DFT results

At the HSE06 hybrid DFT level, K3Na2LiAsP17 [P1] shows a mean atomic volume of 26.4 Å3/atom.
At the r2SCAN meta-GGA level, Pd5CuZn3 [P-31m] shows a theoretical density of 10.53 g/cm3, a decomposition energy (negative if stable) of 9 meV/atom, an atomization energy per atom of 3.67 eV/atom and a density of states at the Fermi level of 0.21 per eV per atom.
At the r²SCAN+rVV10 level, Al2(CN2)3 [R-3c] shows a modulus of elasticity in shear of 56 GPa and a Young's modulus E of 145 GPa.
According to r²SCAN+rVV10, Ba3Ag2 [R-3] has a theoretical density of 5.23 g/cm3, a decomposition energy (negative if stable) of 5 meV/atom, an atomization energy per atom of 2.78 eV/atom and a density of states at the Fermi level of 0.97 per eV per atom.
At the r²SCAN+U level, CaNi4O8 [P21/m] shows a maximum local magnetic moment of 1.62 Bohr magnetons, a magnetisation μ0M of 0.00 T and an energy change from FM to the most stable non-FM ordering of -10.6 meV per magnetic atom.
According to r²SCAN+rVV10, ordered Sb2Se2.5S0.5(11-20) [R3m] has a surface energy per unit area of 0.44 J m-2.
At the r2SCAN meta-GGA level, Sc2Hf5N8 [Immm] shows an absolute reflectance anisotropy between polarizations at 633 nm of 13 points, an average interband ε2 from 800 to 2500 nm of 0.1, a mean absorption cross section per unit volume of a small sphere in water at wavelengths from 700 to 1350 nm of 27.9 μm² per μm³ and a mean absorption cross section per unit volume of a small sphere in water at wavelengths from 400 to 700 nm of 8.0 μm² per μm³.
At the r²SCAN+U level, the (001) surface of Cu2MgO4 [I41/amd] shows an ionization energy of 6.07 eV.
According to BEEF-vdW, HfTi2B6 [R-3m] (compare: mixture) has a BEEF-vdW formation energy of -1.019 eV/atom, a σ(ΔEf) over the BEEF-vdW ensemble of 0.099 eV/atom, a spread of ΔE = E − E(competing-phase mixture) of 8 meV/atom and a fraction of ensemble samples in which its formation from the competing phases is energetically favourable of 0.00 %.
According to a fit to the RPA's screening (on r²SCAN's bands), ZrSnO4 [P2/c] has an inverse screening radius of 1.43 Å⁻¹.
At the rev-vdW-DF2 level, ferruccite (sodium borofluoride) [Cmcm] shows a mean atomic volume of 12.0 Å3/atom. Experimentally, NaBF4 (Cmcm) has a volume of 12.11 Å³/atom (diffraction).
According to r²SCAN+rVV10, the (0001) surface of BiSb3As6 [R3m] has a surface energy per unit area of 0.30 J m-2.
According to r²SCAN, at 300 K with vibrations, Ho5Al4 [P63/mcm] has a vibrationally corrected r²SCAN volume at 300 K of 24.77 Å3/atom.
At the a learned potential, on a structure that the potential relaxed and DFT didn't level, LiNbWO2Cl4 [Cm] shows a MLIP-relaxed volume (no DFT relaxation) of 18.04 Å3/atom, a MLIP formation energy (MLIP-relaxed structure, no DFT relaxation) of -1.677 eV/atom and a ML-potential decomposition energy (negative if stable, structure relaxed by the potential and not by DFT) of 181 meV/atom.
According to r2SCAN meta-GGA, SrMgZn2O4 [Pmn21] has a hydrostatic piezoelectric coefficient dh of 1.3 pC/N, a minimum principal converse piezoelectric coefficient d with the field along the polar axis of -8.6 pC/N, a maximum shear piezoelectric coefficient of 21.1 pC/N and a largest squared coupling factor of the thickness-shear mode of 18.3 %.
At the r²SCAN+U level, MnGa2O4 (manganese gallium oxide) [Fd-3m] shows a mean atomic volume of 10.8 Å3/atom.
At the r²SCANh level, Zn4ZrMo6N12 [P312] shows a theoretical density of 7.70 g/cm3.
According to Boltzmann equation in the hybrid HSE06, LaZnAlP2O [Pmn21] has an off-diagonal fraction κOD/κL at 300 K from phonon Boltzmann transport at the HSE06 level of 5.78 %, a lattice thermal conductivity anisotropy ratio κ_max/κ_min at 300 K (BTE, HSE06) of 2.12, a smallest eigenvalue of κ_lat (HSE06, phonon BTE, T = 300 K) of 2.37 W/(m K), a HSE06 mean relative line width of the phonon modes at 300 K from the Peierls-Boltzmann equation of 3.05 % and a κl,avg (HSE06, T = 300 K) of 3.5 W/(m K).
According to r2SCAN meta-GGA, NaYAg3Sc3Se8 [R-3m] has a bulk elastic modulus of 62 GPa.
At the r²SCAN+rVV10 level, CdZnInOF5 [Cmmm] shows a bulk elastic modulus of 114 GPa.
According to r2SCAN meta-GGA, InS [Pnnm] has a mean atomic volume of 24.9 Å3/atom. In the lab, InS (Pnnm) shows a volume of 23.29 Å³/atom (diffraction).
According to HSE06 hybrid DFT, MgGa2N2 [R-3m] has a theoretical minimum direct energy gap of 2.76 eV.
According to Boltzmann equation in the hybrid HSE06, with Al's mass set to 89, MgAl2SiP4 [Pmn21] (temperature: 300, grain: 20, mass of: Al, mass: 89.0) has an off-diagonal share of the phonon thermal conductivity at 300 K in an HSE06 BTE calculation with the mass of one atomic species changed of 0.38 %, a four-phonon scattering fraction for heat-carrying phonons at 300 K (BTE, HSE06, one element's mass changed) of 6.3 %, a MFP above which phonons carry half of the heat at 300 K (HSE06 Boltzmann transport, mass of one element altered) of 416.2 nm, a κL along a at 300 K (HSE06 BTE, one element's mass changed) of 29.44 W/(m K), a BTE-calculated LTC along the b axis at 300 K using the HSE06 hybrid functional with one element assigned a different mass of 26.05 W/(m K) and a lattice thermal conductivity along the c axis at 300 K (BTE, HSE06) with the atomic mass of one element altered of 26.57 W/(m K).
According to r²SCAN+rVV10, Sm2Hg2W3O12(SO4) [P1] has a modulus of elasticity in shear of 24 GPa and a Young's modulus E of 58 GPa.